First-principles data

LDA predicts that Ag3In4 (I4/mmm, no. 139) (+3% biaxial strain in (001), no Poisson relaxation) has a mean distance to the nearest neighbour of 2.991 Å, a shortest distance from Ag to its first shell of neighbours of 2.977 Å and a longest distance from Ag to its first shell of neighbours of 3.171 Å. GGA-PBEsol predicts that Ba2CoWO6 (Fm-3m, no. 225) (+0.75% biaxial strain parallel to (001)) has a net moment of 0.30 μB per atom. In the lab, unstrained Ba2CoWO6 (Fm-3m) shows a saturation moment per atom of 0.21 μB (in a saturating field, 1.6 K, pulsed-field magnetization). rev-vdW-DF2 gives InB3N4 (C2/m, no. 12) a volume of 10.6 Å³ per atom. LDA predicts that PdNi2 (P-3m1, no. 164) has a density of states within about 0.2 eV of the Fermi level of 1.800 states/eV per atom, a mean Fermi velocity of 2.427 10⁵ m/s, a spin polarisation near the Fermi level of -77.68 % and a largest spin moment on one atom of 0.770 μB.